| crystal | space group | experiment | theory | result |
|---|---|---|---|---|
| orthorhombic TaSr₂KO₅ | Immm | - | DFT (r2SCAN) | me* (DOS) 2.7 m₀; conduction band effective density of states Nc at 300 K 1.1e+20 per cm³; splitting between the lowest and second-lowest conduction bands 0.00 eV; effective mass (holes) 3.5 m₀; hole density-of-states effective mass 7.3 m₀; valence band effective density of states Nv at 300 K 5e+20 per cm³ |
| rhombohedral Pu₃AgRb₂O₁₂ | R3̄m | - | r2SCAN+U | principal component of the electric field gradient at the rubidium site 1.31 ×10²¹ V/m²; asymmetry parameter of the electric field gradient at Rb 0.00; abs(CQ) for Rb 4.23 MHz; highest ν_NQR(Rb) 2.11 MHz; principal component of the electric field gradient at the silver site 6.63 ×10²¹ V/m²; asymmetry parameter of the electric field gradient at Ag 0.00 |
| tetragonal Sn₂Ga₂Zn | P4/mbm | - | DFT (r2SCAN) | elastic stiffness constant C11 85.7 GPa; elastic stiffness constant C12 49.6 GPa; elastic stiffness constant C13 36.2 GPa; elastic stiffness constant C33 76.0 GPa; elastic stiffness constant C44 9.1 GPa; elastic stiffness constant C66 11.4 GPa |
| Ba3Bi2 | P-3m1 | - | r2SCAN+rVV10 | me* (DOS) 0.61 m₀; conduction band effective density of states Nc at 300 K 1.2e+19 per cm³; splitting between the lowest and second-lowest conduction bands 1.19 eV; effective mass (holes) 0.30 m₀; hole density-of-states effective mass 0.41 m₀; valence band effective density of states Nv at 300 K 6.7e+18 per cm³ |
| rhombohedral Ce₂(C₃H₂O₆)₃·6H₂O | R32 | - | r2SCAN+rVV10 | E_hull 72 meV/atom; crystal binding energy relative to isolated atoms 4.90 eV/atom; mass density 2.32 g/cm^3 |
| tetragonal CuRhTi₂ | P4/mmm | - | DFT (r2SCAN) | orbital-resolved DOS at EF for Ti 3d (eV⁻¹ per Ti atom) 0.87; orbital-resolved DOS at EF for Rh 4d (eV⁻¹ per Rh atom) 0.19; orbital-resolved DOS at EF for Cu 3d (eV⁻¹ per Cu atom) 0.16 |
| orthorhombic AuFr₅H₄ | Immm | - | r2SCAN+rVV10 | enthalpy of formation -0.20 eV/atom |
| monoclinic TaMnCa₂O₆ | P2₁/m | - | r2SCAN+U | TN 35 K; mean-field critical temperature 70 K; Curie–Weiss temperature 50 K; magnon bandwidth W 16 meV; maximum magnon propagation speed 2.1 km/s; minimum spin-wave velocity 0.50 km/s |
| Er6NiI10 | P-1 | - | r2SCAN+rVV10 | average partial charge on erbium by Bader partitioning 1.63 e; average partial charge on nickel by Bader partitioning -2.81 e; average partial charge on iodine by Bader partitioning -0.70 e |
| tetragonal PbCsBr₃ | P4/mbm | PbCsBr3 (Pnma): hole mass 0.26 m_e (angle-resolved photoelectron spectroscopy) | r2SCAN+rVV10 | me* (DOS) 0.45 m₀; conduction band effective density of states Nc at 300 K 7.7e+18 per cm³; splitting between the lowest and second-lowest conduction bands 0.21 eV; effective mass (holes) 0.25 m₀; hole density-of-states effective mass 0.24 m₀; valence band effective density of states Nv at 300 K 3e+18 per cm³ |
| tetragonal Ag₃MgBa₂As₄ | P4̄m2 | - | DFT (r2SCAN) | orbital-resolved DOS at EF for Ba 5d (eV⁻¹ per Ba atom) 0.11; orbital-resolved DOS at EF for Ag 4d (eV⁻¹ per Ag atom) 0.067; orbital-resolved DOS at EF for As 4s (eV⁻¹ per As atom) 0.017; orbital-resolved DOS at EF for As 4p (eV⁻¹ per As atom) 0.27 |
| tetragonal Pt₃PdCa₂Si₄ | P4̄m2 | - | DFT (r2SCAN) | real part ε1 of the complex permittivity for 633 nm light -9.7; imaginary part of the dielectric function at 633 nm 12 |